Calculated properties

vdW-DF-cx gives rhombohedral Sr3Bi4O13 [R3m] an average volume per atom of 16.6 Å³/atom.
PBE0 gives triclinic Lu8Si4O19(O2) [P1] an average volume per atom of 12.8 Å³/atom.
HSE06+D3 gives rhombohedral Cd5SeS4 [R3m] an average volume per atom of 25.1 Å³/atom.
DFT (r2SCAN) predicts that Pd5In2Al [Pbam] has an average volume per atom of 15.9 Å³/atom.
r2SCAN+rVV10 gives trigonal CuAl5TeS7 [P-3m1] an average volume per atom of 20.7 Å³/atom.
r2SCAN+rVV10 predicts that monoclinic PtAlF7 [P21/c] has an average volume per atom of 11.4 Å³/atom.
DFT (r2SCAN) predicts that orthorhombic Ba2NiRhP2 [Cmc21] has an average volume per atom of 23.6 Å³/atom.
hybrid DFT (HSE06) gives orthorhombic BaGeSiO5 [P212121] an average volume per atom of 16.1 Å³/atom.
r2SCAN+rVV10 predicts that PbFCl-type PbIF has an average volume per atom of 26.3 Å³/atom. When it is measured, the volume is 26.33 Å³/atom (293 K, diffraction).
DFT (r2SCAN) predicts that CaCu2O4 [Fmmm] has an average volume per atom of 12.6 Å³/atom.
hybrid DFT (HSE06) predicts that cubic ZnWO4 [P-43m] has an average volume per atom of 13.3 Å³/atom. In experiments on ZnWO4 (P2/c), the volume is 11.03 Å³/atom (diffraction).
DFT (r2SCAN) predicts that triclinic K2PbO2 [P-1] has an average volume per atom of 22.5 Å³/atom.
DFT (r2SCAN) gives orthorhombic SrAl2O4 [Pnma] an average volume per atom of 10.2 Å³/atom. Experiment gives SrAl2O4 (P21) a volume of 13.71 Å³/atom (diffraction).
DFT (r2SCAN) predicts that trigonal Hf2Ag2N [P-3m1] has an average volume per atom of 16.6 Å³/atom.
DFT (r2SCAN) gives orthorhombic ZrCoAl2 [Cmcm] an average volume per atom of 15.6 Å³/atom.
DFT (r2SCAN) gives orthorhombic Ag3NbS4 [Pmn21] an average volume per atom of 23.4 Å³/atom.
r2SCAN+rVV10 gives Ba11Bi4Te5 [Cc] an average volume per atom of 42.9 Å³/atom.
r2SCAN+rVV10 predicts that trigonal MgGe2Te3 [P-3m1] has an average volume per atom of 26.4 Å³/atom.
DFT (r2SCAN) predicts that monoclinic LaTe2 [C2/m] has an average volume per atom of 36.5 Å³/atom. As measured, LaTe2 (P4/nmm) has a volume of 31.74 Å³/atom (diffraction).
DFT (r2SCAN) gives monoclinic Hf8C2O [C2/m] an average volume per atom of 17.3 Å³/atom.
hybrid DFT (HSE06) gives Ba3Cu2ScInO5Te2 [Cmmm] an average volume per atom of 18.9 Å³/atom.
PBE0 gives KAc2O2N [P-3m1] an average volume per atom of 20.4 Å³/atom.
DFT (r2SCAN) gives tetragonal Y2HfN2Se2 [I41/acd] an average volume per atom of 18.7 Å³/atom.
r2SCANh predicts that tetragonal SrSnO3 [I4/mmm] has an average volume per atom of 13.2 Å³/atom. Measurements on SrSnO3 (Pnma) find a volume of 13.07 Å³/atom (diffraction).